Within HSE06, SrYAuSe<sub>3</sub> in Cmcm, #63 is found to have a calculated band gap of 2.04 eV.

Within HSE06, ordered PbZnS<sub>0.5</sub>Te<sub>1.5</sub> in R3m, #160 is found to have a calculated band gap of 1.04 eV.

C<sub>18</sub>H<sub>12</sub>CuS<sub>12</sub> in P-1, #2 was studied in LAK, where its calculated band gap equals 0.00 eV.

Within HSE06, Hf<sub>2</sub>NiCu<sub>3</sub>AlGa in P3m1, #156 (biaxially strained by +2.25% in the (0001) plane) is found to have a calculated band gap of 0.00 eV.

Sc2TiO in P63/mmc (on the lattice of Sc2ZrO) was studied in OFR2, where its calculated band gap equals 0.00 eV.

MgMn2Hg2Te5 in Cm was studied in PBEsol (remark: doubtful: the gap is so narrow that the bands may be crossed or inverted), where its calculated band gap equals 0.11 eV.

Within HISS, ScPtCo2 in P4/mmm (spins up-down-up-down) is found to have a calculated band gap of 0.00 eV.

GeCl<sub>2</sub>Br<sub>2</sub> in C2/c, #15 (external pressure of 1.5 GPa) was studied in DD-RSH-CAM, where its calculated band gap equals 6.22 eV.

Within HSE06+D3(BJ), C18H8N4O2 in P21/c (at 1 GPa) is found to have a calculated band gap of 2.54 eV.

Within mBEEF, GaVO4 in Pnc2 is found to have a calculated band gap of 2.17 eV.

SrCO3 in R32 was studied in RS-DDH, where its calculated band gap equals 8.26 eV.

Cs2NaMnH6 in P-3m1 (-1.5% biaxial strain in the (0001) plane) was studied in AM05, where its calculated band gap equals 0.00 eV.

Within HSE06, Nb<sub>3</sub>AlN<sub>2</sub> in P6<sub>3</sub>/mmc, #194 (biaxially strained by -2% in the (0001) plane) is found to have a calculated band gap of 0.00 eV.

Within HSE06, Nb6Cr5Ni in Immm (-3.6% uniaxial strain along [001]) is found to have a calculated band gap of 0.00 eV.

tetragonal CoLi5O2Se in P4/mmm was studied in GW (G0W0@HSE06), where its calculated band gap equals 1.88 eV.

Experiment gives Cu2GeS4Zn (wurtz-stannite, Pmn21) a band gap of 2.25 eV (direct). orthorhombic Cu2GeS4Zn in No. 40 was studied in HSE06, where its calculated band gap equals 0.00 eV.

GaB<sub>4</sub>P<sub>5</sub> in R3m, #160 (biaxially strained by -1.5% in the (0001) plane) was studied in HSE06, where its calculated band gap equals 0.00 eV.

In the lab, unstrained Mn4Si7 (P-4c2) shows a band gap of 0.6 eV (from intrinsic conduction above 500 C, compositions MnSi1.73 to MnSi1.75). Within r2SCAN, higher manganese silicide Mn<sub>4</sub>Si<sub>7</sub> (uniaxial strain ε = +0.8% along [001]) is found to have a calculated band gap of 0.99 eV.

Within r2SCAN, CuMnGaS<sub>3</sub> in P1, #1 (up-up-down-down magnetic structure) is found to have a calculated band gap of 0.75 eV.

Within HSE12, SnPb<sub>2</sub>STe<sub>2</sub> in C2/m, #12 (Immm-ordered) is found to have a calculated band gap of 0.82 eV.

In<sub>4</sub>Al<sub>2</sub>N<sub>5</sub>Sb in P3m1, #156 was studied in rev-vdW-DF2, where its calculated band gap equals 0.00 eV.

Ca<sub>2</sub>RuIrO<sub>6</sub> in C2/m, #12 was studied in PBEsol, where its calculated band gap equals 0.00 eV.

ordered Ag<sub>2</sub>In<sub>0.5</sub>Ga<sub>0.5</sub> in Cmcm, #63 (-1.5% (100) biaxial strain, out-of-plane dimension fixed) was studied in r2SCAN, where its calculated band gap equals 0.00 eV.

As measured, unstrained V (Im-3m) has a band gap of 0 eV (a metal, no gap). Within HISS, V in Im-3m (+1.5% uniaxial strain along [111]) is found to have a calculated band gap of 0.00 eV.

ordered Ga<sub>0.5</sub>Al<sub>0.5</sub>P<sub>0.625</sub>As<sub>0.375</sub> in Pmm2, #25 (external pressure of 2 GPa) was studied in HSE06, where its calculated band gap equals 2.06 eV.

Within HSE06, BaSrGeS4 in P21/m (-0.8% uniaxial strain along [100]) is found to have a calculated band gap of 3.64 eV.

Within HSE06, ordered ZrAuAl<sub>0.25</sub>Ga<sub>0.75</sub> in P-43m, #215 (uniaxial strain ε = +2% along [001]) is found to have a calculated band gap of 0.88 eV.

As measured, SnS2 (P-3m1) has a band gap of 2.1 eV (n-type). SnS2 in R-3m (+0.5% biaxial strain in the (10-10) plane) was studied in HSE06+D3(BJ), where its calculated band gap equals 2.25 eV.

When unstrained C14H8S2 (P21/c) is measured, the optical gap is 3.25 eV (powder, absorption edge in diffuse reflectance). Within DD-r2SCANH, C<sub>14</sub>H<sub>8</sub>S<sub>2</sub> in P2<sub>1</sub>/c, #14 (in the C<sub>14</sub>H<sub>8</sub>Se<sub>2</sub> lattice) is found to have a calculated band gap of 4.70 eV.

Within PBEsol, Nb<sub>9</sub>AsO<sub>25</sub> in P4/n, #85 (uniaxial strain ε = +1.5% along [110]) is found to have a calculated band gap of 2.20 eV.

cesium hexafluorostannate (Cs<sub>2</sub>SnF<sub>6</sub>) in Fm-3m, #225 was studied in evGW@r2SCAN, where its calculated band gap equals 11.43 eV.

Within r2SCAN, KInC<sub>2</sub>O<sub>6</sub> in R-3, #148 is found to have a calculated band gap of 4.14 eV.